DFT results

orthorhombic ruthenium diboride by optPBE-vdW → N(E) within ~0.4 eV of E_F 0.267 states/eV per atom
tetragonal NbGeAs(1 0 0) surface [P4/nmm], 7.1 Å film by DFT (r2SCAN) → N(E) within ~0.2 eV of E_F 0.574 states/eV per atom
tetragonal ordered In0.5Ga0.375Al0.125Se [P-42m], Zn atom occupying an In lattice site, 1 in 8 by hybrid DFT (HSE06) (remark: doubtful: it includes the strain energy of another functional's geometry) → substitutional energy 0.52 eV
Mg2PN3 [Cmc21], Sb substituting for Mg, 1 in 16 by RS-DDH → calculated maximum gap around the Fermi energy 2.182 eV, calculated HOMO-LUMO gap 2.182 eV, total magnetic moment per cell 1 μ_B, largest atomic spin magnetic moment 0.173 μ_B; vs measured: undoped Mg2PN3 (Cmc21): band gap = 5.0 eV (powder, diffuse reflectance)
ZrMo2N3 [P63/mcm], Ru substituting for Mo, 1 in 12 by HSE12 → N(E) within ~0.4 eV of E_F 0.312 states/eV per atom
trigonal Ga6SbAs5 [P31m] by PET-MAD-S 1.6 (machine-learned potential) → minimum optical phonon frequency ω_min at the Γ point (imaginary modes negative) 60.51 cm^-1
Ni2Si3 [P63/mmc], Al substituting for Ni, 1 in 12 by DFT (r2SCAN) → lattice constant a 3.694 Å, lattice parameter c 11.11 Å, average of the 8 shortest interatomic distances from the doping site 2.509 Å, lattice volume change on a per-atom basis 2.406 %
rhombohedral HfZrIrW3 [R3m] by DFT (r2SCAN) → K_0 238 GPa
fergusonite LaNbO4 [C2/c], Re substituting for Nb, 1 in 4 by DFT (r2SCAN) → substitutional energy 5.35 eV
orthorhombic Ba2In(0 1 0) surface [Pnma], 11.7 Å film by DFT (r2SCAN) → calculated band gap E_g 0.00 eV
ZnAl2O4 spinel [Fd-3m], Ca substituting for Zn, 1 in 8 by HSEsol → calculated maximum gap around the Fermi energy 5.905 eV, calculated HOMO-LUMO gap 5.905 eV
triclinic Ba3Hf3As2P4 [P-1] by hybrid DFT (HSE06) → mean atomic volume 25.2 Å³/atom
tetragonal Ag2CuAlSe4 [I-4], In atom occupying a Cu lattice site, 1 in 4 by DFT (PBEsol) → N(E) within ~0.4 eV of E_F 0.532 states/eV per atom
MgScNi4 [F-43m], Zn substituting for Ni, 1 in 16 by PBEsol+DMFT → highest long-lived on-site d-electron moment in the paramagnetic (PM) phase 0.086 μ_B, maximum instantaneous local moment of a d shell 0.988 μ_B
hexagonal LaTiGe3 [P63/mmc], Gd atom occupying a La lattice site, 1 in 6 by DFT (r2SCAN) → N(E) within ~0.4 eV of E_F 0.288 states/eV per atom, degree of spin polarisation around E_F -1.46 %, total magnetic moment per cell 6.993 μ_B, largest atomic spin magnetic moment 7.085 μ_B
K2CaCdSb2 [P-4m2], In substituting for Cd, 1 in 4 by hybrid DFT (HSE06) (remark: doubtful: it includes the strain energy of another functional's geometry) → substitutional energy 0.71 eV
TaIrGe [P-43m] by DFT (PBEsol) (remark: doubtful: the average over energy may be far from the value at the Fermi level itself, and can even change the other way) → N(E) within ~0.4 eV of E_F 0.437 states/eV per atom
t-hafnium(IV) oxide by r²SCAN+D3(BJ)-ATM → mean atomic volume 11.0 Å³/atom; vs measured: HfO2 (P21/c): volume = 11.53 Å³/atom (diffraction)
triclinic CsVS3 [P-1], Ba atom occupying a Cs lattice site, 25% Ba by hybrid DFT (HSE06) (remark: doubtful: the run may have ended in a false, metastable or unconverged electronic or spin state) → total magnetic moment per cell 1 μ_B, largest atomic spin magnetic moment 1.530 μ_B
TaNb2W6Al3 [Immm] by DFT (r2SCAN) → isotropic aggregate V_S 1.937 km s⁻¹, Debye temperature from elastic constants 258.8 K
Ta2Nb2Ru [I4/mmm], Hf substituting for Ta, 1 in 10 by rev-vdW-DF2 (remark: doubtful: it includes the strain energy of another functional's geometry) → substitutional energy -0.28 eV
hexagonal Zr2NiAsP [P63/mmc] by DFT (r2SCAN) → lattice constant a 3.793 Å, lattice parameter c 13.43 Å, theoretical density 6.891 g/cm^3, mean nearest-neighbor separation 2.490 Å, shortest interatomic contact 2.190 Å
tetragonal NbWGe2Si2 [P4mm], neutral Si vacancy (next to 1 Ge, 1 Nb, 4 Si and 4 W), 24-atom cell, from the pure elements by hybrid DFT (HSE06) (remark: doubtful: it includes the strain energy of another functional's geometry) → defect formation energy 3.41 eV
Co2NiAgAl4 [Cmmm] by PET-OMat-S (machine-learned potential) → mean atomic volume 12.9 Å³/atom